Calculated properties

- ordered BiSbSe<sub>0.5</sub>Te<sub>2.5</sub> [C2/m, No. 12], two-dimensional (2D) nanosheet, 2-layer stack: r²SCAN+rVV10 electron affinity 4.53 eV
- SnGe<sub>2</sub>S<sub>5</sub>O [P1, No. 1]: GGA-PBEsol volume 22.7 Å³ per atom
- CuHfTiSb3 [Pmm2], neutral Cu interstitial, 24-atom cell, from the pure elements: LDA (remark: doubtful: it includes the strain energy of another functional's geometry) formation energy 0.56 eV
- TaPbSeS [P31m, No. 157]: MS2 (remark: doubtful: it includes the strain energy of another functional's geometry) energy of mixing from TaPbSe2 and TaPbS2 in the P-6m2 structure 0.241 meV/atom
- PtTe [R-3m, No. 166], Pd dopant on a Pt site (PdPt), 1 out of 14: PBE+D3(BJ) lattice constant a 3.970 Å, lattice constant c 19.63 Å, mean distance from the doped site to its 6 nearest neighbours 2.664 Å, change in volume per atom -0.061 %
- ordered Ge<sub>0.5</sub>Si<sub>0.5</sub>O<sub>2</sub> (110) surface [I4<sub>1</sub>md, No. 109], 6.5 Å thick film: GGA-PBEsol mean distance to the nearest neighbour 1.773 Å, distance between the film's outermost nuclei 6.216 Å, shortest distance between two atoms 1.710 Å
- half-Heusler HfPtGe: PET-MAD-S 1.6 (machine-learned potential) (remark: without LO-TO splitting) highest zone-center phonon 190 cm⁻¹
- lithium gallium sulfide (11-20) surface [P3m1, No. 156], 15.2 Å thick film: PBE0@PBE theoretical smallest direct gap 3.210 eV; vs lab value: LiGaS2 (Pna21): optical gap = 4.02 eV (at 80 K, from a Tauc plot of absorption, on a single crystal)
- ordered Sn<sub>0.5</sub>Si<sub>0.5</sub>S<sub>0.5</sub>Te<sub>0.25</sub>Se<sub>1.25</sub>, two-dimensional (2D) nanosheet: GGA-PBEsol formation energy -0.30 eV per atom
- SnSi<sub>3</sub>H, two-dimensional (2D) nanosheet, outermost H replaced by F: GGA-PBEsol ionization energy 6.63 eV
- Mg2Cd3O5 [C2/m], neutral O vacancy (next to 2 Cd and 4 Mg), 30-atom cell, from the pure elements: GGA-PBE formation energy 3.93 eV
- SrAlSnH (11-20) surface [P3m1, No. 156], 8.9 Å thick film: GGA-PBEsol theoretical band gap 0.27 eV